Simulation summary

ruthenium dioxide (RuO2) [Pbcn], (111) slab by DFT-r2SCAN → work function 5.31 eV; vs experiment: RuO2 (P42/mnm): work function 4.9 eV
Ru2SiO7 [P21] by r2SCAN+rVV10 → largest atomic moment 1.10 μB, magnetisation 0.00 T
cesium auride (CsAu) [P-43n], shells: Au 6s by PBEsol-1/2 on Au 6s → excess of the least direct gap over the band gap in PBEsol-1/2 on Au 6s 0.07 eV
barium cobalt zinc arsenide (BaCoZnAs2) [Imma] by DFT-r2SCAN → volume 22.2 Å³/atom
calcium cobalt hydride (Ca2CoH4) [I4/mmm] by DFT-r2SCAN → largest atomic moment 1.19 μB, magnetisation 0.00 T, size of the spin polarisation at Fermi level 0.00 %, lead of parallel spins over the best other order -159.9 meV per magnetic atom
yttrium nickel cobalt oxide (YNiCoO4) [P21/c] by r2SCAN+U → volume 10.0 Å³/atom
In2W3N6 [Cm] by DFT-r2SCAN → formation energy -0.16 eV/atom
Ba2TiO4 [I4/mmm] by derived from G0W0 from HSE06 → widening of HSE06's gap by G0W0 0.69 eV
Sc8Fe3Ru4 intermetallic [Pm-3m] by DFT-PBEsol → bulk modulus 122 GPa
Li2BiO2(IO3) [Pnnm] by r2SCAN+rVV10 → density 5.86 g/cm³, energy above competing phases 102 meV/atom, cohesive energy 3.68 eV/atom
vanadium monosulfide (VS) [P63/mmc] by DFT-r2SCAN → volume 15.7 Å³/atom; vs experiment: volume 14.21 Å³/atom (diffraction)
Nb3Cr2In intermetallic [P-1] by DFT-r2SCAN → density 8.08 g/cm³, energy above competing phases 81 meV/atom, cohesive energy 4.75 eV/atom, states at Fermi level 0.48 per eV per atom
BaMn2N2 [I4/mmm], (105) surface by DFT-r2SCAN → surface energy 0.96 J/m2
Magnéli phase V7O13 by DFT-r2SCAN → volume 9.9 Å³/atom; vs experiment: volume 9.93 Å³/atom (diffraction)
MoAlCN [P63mc] by DFT-r2SCAN → density 6.62 g/cm³, cohesive energy 5.98 eV/atom
MnFe2 intermetallic [I4/mmm], (102) slab by DFT-r2SCAN → surface energy 2.30 J/m2